Lattice constant a: calculated and measured

pyrite-type CoTe2
- measured: 6.318 Å (pyrite, synthesized under high pressure)
- calculated, PBE: 6.332 Å
- calculated, rev-vdW-DF2: 6.282 Å
- calculated, r2SCAN: 6.288 Å
- calculated, PBEsol: 6.204 Å

Ba3Ga3Si2TaO14 (P321)
- measured: 8.515 Å (298 K, diffraction)
- calculated, HSE06: 8.553 Å
- calculated, PBEsol: 8.506 Å

Nb5AlSn2 (I4/mcm)
- measured: 10.638 Å (tetragonal W5Si3-type, 300 K, powder XRD)
- calculated, r2SCAN: 10.69 Å

Pt8In2As (P4/mmm)
- measured: 3.987 Å (tetragonal)
- measured: 3.987 Å (powder diffraction)
- calculated, PBE: 4.041 Å
- calculated, r2SCAN: 4.009 Å

Th2Ag (I4/mcm)
- measured: 7.591 Å (diffraction)
- calculated, r2SCAN: 7.61 Å

KNO3-III
- measured: 5.47 Å (298 K, diffraction)
- measured: 5.487 Å (diffraction)
- measured: 5.433 Å (123 K, diffraction)
- calculated, PBEsol: 5.41 Å
- calculated, r2SCAN: 5.454 Å
- calculated, PBE: 5.522 Å

rock-salt SnTe
- measured: 6.328 Å
- calculated, OFR2: 6.292 Å
- calculated, optB86b-vdW: 6.358 Å
- calculated, MS2: 6.344 Å
- calculated, PBE: 6.407 Å
- calculated, HSE06: 6.355 Å

Sr2CrReO6 (Fm-3m)
- measured: 7.815 Å (powder, X-ray diffraction)
- calculated, PBE+U: 7.925 Å

ScNiSn (P-62m)
- measured: 7.202 Å
- calculated, r2SCAN: 7.141 Å

NaTiSe2 (R-3m)
- measured: 3.695 Å
- calculated, PBEsol: 3.648 Å

HgAl2Te4 (P-42m)
- measured: 6 Å
- calculated, HSE06: 5.986 Å
- calculated, r2SCAN: 5.998 Å

Ti2GaC MAX phase
- measured: 3.07 Å (MAX phase)
- calculated, PBEsol: 3.045 Å
- calculated, r2SCAN: 3.071 Å